1. ZrSn<sub>3</sub>S<sub>3</sub>Se<sub>5</sub> (P3m1), lattice fixed to that of TiSn<sub>3</sub>S<sub>3</sub>Se<sub>5</sub>: HSE03 theoretical E<sub>g</sub> (direct) 1.305 eV
2. Ti<sub>2</sub>Rh<sub>5</sub>Co<sub>2</sub>Al<sub>5</sub> (P4mm): SevenNet-l3i5 (machine-learned potential) cell volume per atom 13.5 Å^3/atom
3. Cs2Zn3N2O (P6/mmm): SevenNet-l3i5 (machine-learned potential) cell volume per atom 29.3 Å^3/atom
4. PbZrO<sub>3</sub> (Pnma), +1% strain applied along the [010] axis: DFT-PBEsol cell volume per atom 14.0 Å^3/atom; vs measured: unstrained PbZrO3 (Pbam): volume 14.25 Å³/atom (300 K, diffraction)
5. wurtzite BeO (P63mc), +3% uniaxial strain along [0001], other dimensions held: Tersoff (force field) energy relative to the unstrained structure 9.992 meV/atom, σ (uniaxial, tension positive) 14.09 GPa
6. ordered TiAl<sub>0.5</sub>Ga<sub>0.5</sub>O<sub>3</sub> (R3), +3% isotropic strain within the (0001) plane: DFT-PBEsol net spin moment 0.20 Bohr magnetons per atom
7. Ni<sub>4</sub>MgSi (P-6m2), under 10 GPa pressure: PET-MAD-S 1.6 (machine-learned potential) cell volume per atom 10.7 Å^3/atom
8. GeTaP<sub>2</sub>Cl (Ima2): PET-OMAD-S (machine-learned potential) cell volume per atom 21.0 Å^3/atom
9. TiVO<sub>4</sub> (I-4m2), +2% biaxial (110) strain at constant perpendicular cell length: DFT-PBEsol net spin moment 0.16 Bohr magnetons per atom
10. ordered Sn<sub>0.1</sub>Ge<sub>0.9</sub> (Imm2), -3% isotropic strain within the (100) plane: DFT-r2SCAN (remark: doubtful) D(E) averaged from about 0.2 eV below to about 0.2 eV above E<sub>F</sub> 0.014 states/eV per atom
11. high quartz (SiO<sub>2</sub>), +3% isotropic strain within the (0001) plane: PET-OMat-S (machine-learned potential) lowest optical phonon frequency at Γ (imaginary shown as negative) -75.00 cm-1
12. 2H-CuGaO2 (P63/mmc): GW (G₀W₀@PBEsol) theoretical E<sub>g</sub> (direct) 2.944 eV; vs measured: CuGaO2 (Pna21): band gap 1.47 eV (powder, diffuse reflectance absorption edge)
13. Hf3As2S3 (P-62m): PET-OMAD-S (machine-learned potential) elastic constant C<sub>11</sub> 229.8 GPa, elastic constant C<sub>12</sub> 99.72 GPa, elastic constant C<sub>13</sub> 33.05 GPa, elastic constant C<sub>33</sub> 141.1 GPa, elastic constant C<sub>44</sub> -2.32 GPa
14. B20 CoGe (P213): rev-vdW-DF2 cell volume per atom 12.4 Å^3/atom
15. rutile GeO<sub>2</sub>, +1.6% strain applied along the [100] axis: HSE06@PBE theoretical E<sub>g</sub> 2.93 eV; vs measured: unstrained GeO2 (rutile, P42/mnm): band gap 4.6 eV (single crystal, spectroscopic ellipsometry)
16. Ba<sub>3</sub>Zr<sub>2</sub>NbO<sub>9</sub> (P4/mmm): SevenNet-0 (machine-learned potential) elastic constant C<sub>44</sub> 70.05 GPa, ν (Hill average) 0.277, speed of sound (longitudinal, polycrystalline) 6.512 km s⁻¹, transverse elastic wave velocity in the polycrystal 3.619 km s⁻¹, Debye temperature derived from elastic moduli 485.6 K
17. LiAg<sub>3</sub>Cl<sub>4</sub> (C2/m), +3% biaxial (001) strain at constant perpendicular cell length: PET-MAD-S 1.6 (machine-learned potential) energy relative to the unstrained structure 9.647 meV/atom, average in-plane stress (tensile positive) 2.357 GPa
18. orthorhombic MgGeN2 (Pna21), -0.75% biaxial strain in the (001) plane: PET-OMat-S (machine-learned potential) cell volume per atom 12.0 Å^3/atom
19. antifluorite Mg<sub>2</sub>Ge: PET-OMat-S (machine-learned potential) (remark: without LO-TO splitting) ω<sub>max</sub>(Γ) 249 cm-1
20. hcp Ag, -1% isotropic strain within the (0001) plane: DFT (LDA) out-of-plane strain ε<sub>⊥</sub> for the (0001) orientation 0.821 %
21. Si2GeSn (P3m1), -4.5% biaxial strain in the (0001) plane, other dimensions held: DFT-r2SCAN theoretical E<sub>g</sub> 0.00 eV
22. Li<sub>2</sub>Zn (I4/mmm): DFT-PBEsol theoretical E<sub>g</sub> 0.00 eV
23. NaNiSe2 (C2/c), +2% biaxial strain in the (001) plane, other dimensions held: DFT-PBE D(E) averaged from about 0.2 eV below to about 0.2 eV above E<sub>F</sub> 0.815 states/eV per atom, energy relative to the unstrained structure 3.826 meV/atom, average in-plane stress (tensile positive) 1.250 GPa
24. rhombohedral KNbO<sub>3</sub> (R3m): BLYP (remark: doubtful: it includes the strain energy of another functional's geometry) heat of formation -2.55 eV/atom; vs measured: KNbO3 (orthorhombic perovskite, Amm2): formation enthalpy -1336 kJ/mol (powder, 298 K, oxide melt solution calorimetry with thermochemical cycle)